First-principles data

Formula	Symmetry	Case	Functional	Remark	Result	observed
ordered Ge0.75Si0.25	R3m	-	DFT-PBEsol	-	volume 22.0 Å³/atom	-
Cs6B2SO5	Pm	-	DFT-HSE06	doubtful: it includes the strain energy of another functional's geometry	formation energy -1.79 eV/atom	-
lanthanum orthoantimonate (LaSbO4)	C2/c	keeping the LaBiO4 lattice	DFT-r2SCAN	-	lowest optical phonon at the zone centre (negative if imaginary) 49.39 cm⁻¹; mean electronic relative permittivity 4.136; long-wavelength refractive index (mean over directions) 2.034	-
IrAlO4	I41md	-	SevenNet-l3i5 (machine-learned potential)	-	formation energy -1.65 eV/atom	-
tetragonal Fe2B	I4/mcm	at 8 GPa	SOGGA	-	density of states within about 0.2 eV of the Fermi level 0.878 states/eV per atom; spin polarisation near the Fermi level -1.41 %; largest spin moment on one atom 1.529 μB	Fe2B (tetragonal CuAl2-type, I4/mcm) at ambient pressure: ordered moment = 1.9 μB (for Fe)
La2OSeF2	R-3m	-	SevenNet-l3i5 (machine-learned potential)	-	bulk modulus 89 GPa	-
MgZnO2	P4/nmm	-	rigid-ion Morse (force field)	-	volume 9.3 Å³/atom	-
In4Ga2P3As3	P3m1	-	DFT-PBEsol	-	formation energy -0.22 eV/atom	-
ordered CdS0.6Se0.4	I-4m2	-	DFT-r2SCAN	without LO-TO splitting	highest zone-center phonon 281 cm-1	-
HgCuAgSiTe4	I-4	-	PET-OMat-S (machine-learned potential)	without LO-TO splitting	highest zone-center phonon 325 cm-1	-
Al3PAs2	P3m1	(0001) plane strained biaxially by +2.4%, remaining dimensions unchanged	DFT-HSE06	-	computed band gap 2.12 eV	-
ZnLiSbO4	I-4	-	r2SCAN+rVV10	-	computed smallest direct gap 2.506 eV	-
SnPd2Zr	P63/mmc	-	DFT-HSE06	-	computed band gap 0.00 eV	-
wurtzite zinc sulphide	P63mc	uniaxial strain ε = +0.75% along [1-100]	Stillinger-Weber (force field)	-	volume 19.8 Å³/atom	unstrained ZnS (P63mc): volume = 19.81 Å³/atom (diffraction)
germania (GeO2)	Pbca	keeping the TiO2 lattice	HSE12	-	computed band gap 3.37 eV	unstrained GeO2 (rutile, P42/mnm): optical gap = 5.35 eV (direct-allowed transition)
magnesia (MgO)	P3m1	keeping the ZnO lattice	M08-HX	-	computed smallest direct gap 8.161 eV	unstrained MgO (rock salt, Fm-3m): band gap = 7.7 eV
Sn2Pb3SeTe4	R3m	-	DFT-PBEsol	-	lowest optical phonon at the zone centre (negative if imaginary) 33.71 cm⁻¹; mean lattice thermal conductivity at 300 K 1.434 W/(m K); lattice thermal conductivity across the c axis at 300 K 1.411 W/(m K); lattice thermal conductivity along the c axis at 300 K 1.480 W/(m K); mean lattice thermal conductivity at 300 K with a single isotope of each element 1.438 W/(m K)	Pb0.6Sn0.4Te0.8Se0.2 (alloy, Fm-3m): thermal conductivity = 0.47 W/(m K) (295 K, less the electrons' part)
ZnPdAgMg	F-43m	keeping the MgRhPdZn lattice	DFT-HSE06	-	computed band gap 0.00 eV	-
AgPbTeF	P4/nmm	-	DFT-r2SCAN	doubtful	electron effective mass 0.29 m_e	-
ScZr3N	Pm-3m	-	MACE-MPA-0 (machine-learned potential)	-	lowest optical phonon at the zone centre (negative if imaginary) 133.4 cm⁻¹	-
zirconium(IV) sulfide (ZrS2)	Fd-3m	-	GFN1-xTB (tight binding)	-	volume 24.6 Å³/atom	-
AlCa2SbO6	C2/m	-	DFT-HSE06	-	computed smallest direct gap 5.136 eV	-
La3Y3Au4Zn2	I4/mmm	-	MACE-MPA-0 (machine-learned potential)	-	volume 25.2 Å³/atom	-
W3Ti2Ta	P4/mmm	-	DFT-PBEsol	-	bulk modulus 221 GPa	-
Al4Co3Ir	P4/mmm	-	mBEEF	-	density of states within about 0.2 eV of the Fermi level 0.419 states/eV per atom	-
TlHg2LiSe4	I-42m	-	DFT-PBEsol	-	elastic constant C44 18.14 GPa; highest zone-centre vibration of the computed cell 341.1 cm⁻¹; Poisson's ratio (Hill average) 0.357; longitudinal speed of sound in a polycrystal 2.800 km/s; transverse speed of sound in a polycrystal 1.319 km/s; elastic Debye temperature 145.9 K	-
TaPSe	Immm	-	DFT-r2SCAN	-	formation energy -0.76 eV/atom	-
SnGe	C2/m	at 2 GPa	AM05	-	density of states within about 0.2 eV of the Fermi level 0.027 states/eV per atom	-
ZnAgCsSe2	I-4m2	-	DFT-HSE06	-	lattice constant a 4.307 Å; lattice constant c 14.94 Å; density 5.560 g/cm³; mean distance to the nearest neighbour 2.868 Å; mean distance from Zn to its 8 nearest neighbours 2.846 Å	-
Ti3ZrHf2N6	C2/m	uniaxial strain ε = -0.8% along [100]	PET-MAD-S 1.6 (machine-learned potential)	-	lowest optical phonon at the zone centre (negative if imaginary) 108.1 cm⁻¹	-
27R-silicon carbide	R3m	uniaxial strain ε = -1.5% along [1-100]	DFT-HSE06	-	computed smallest direct gap 4.179 eV; energy relative to the unstrained cell 3.648 meV/atom; uniaxial stress, positive in tension -7.592 GPa	unstrained SiC (3C, F-43m): smallest direct gap = 6.0 eV (298 K)
ZrNiAgAl	P-3m1	-	PET-OMat-S (machine-learned potential)	-	lowest optical phonon at the zone centre (negative if imaginary) 87.10 cm⁻¹	-